Computed values

- Li4AgInSn2 (space group R-3m), +1.5% uniaxial strain along [11-20]: DFT-PBE average volume per atom 19 Å³ per atom
- Ruddlesden–Popper Li2SrNb2O7 (space group I4/mmm): MACE-MPA-0 (machine-learned potential) average volume per atom 12 Å³ per atom [expt.: volume 11.76 Å³/atom (diffraction)]
- spinel FeCr2S4 (space group Fd-3m), at 2.5 GPa: DFT-PBE average volume per atom 17 Å³ per atom [expt.: FeCr2S4 (Fd-3m) at ambient pressure: volume 17.85 Å³/atom (diffraction)]
- Cd4SSeTe2 (space group P3m1), P3m1 order with 20% unlike pairs: DFT-PBE average volume per atom 32 Å³ per atom
- ordered InP0.5Sb0.5 (space group P-4m2): MACE-MPA-0 (machine-learned potential) average volume per atom 31 Å³ per atom
- TaNb2N3 (space group Pmn21), -1.6% biaxial strain in the (001) plane: DFT-PBE average volume per atom 11 Å³ per atom
- Ba3Al2Si2 (space group Immm), +3% biaxial strain in the (100) plane: PET-OMAD-S (machine-learned potential) average volume per atom 32 Å³ per atom [expt.: unstrained Ba3Al2Si2 (Immm): volume 29.86 Å³/atom (diffraction)]
- ScYAl2N4 (space group Pm): DFT-PBE average volume per atom 13 Å³ per atom
- Ca2Ge (space group P6_3/mmc), at 4 GPa: PET-MAD-S 1.6 (machine-learned potential) average volume per atom 24 Å³ per atom [expt.: Ca2Ge (P63mc) at ambient pressure: volume 31.39 Å³/atom (diffraction)]
- monoclinic CoGe (space group C2/m), +2.4% biaxial strain in the (001) plane: DFT-PBEsol average volume per atom 13 Å³ per atom
- LiBeP (space group P4/nmm): PET-OMat-S (machine-learned potential) average volume per atom 13 Å³ per atom [expt.: volume 13.15 Å³/atom (diffraction)]
- ordered W0.5Mo0.5N (space group R3), +1.2% biaxial strain in the (11-20) plane: MACE-MPA-0 (machine-learned potential) average volume per atom 10 Å³ per atom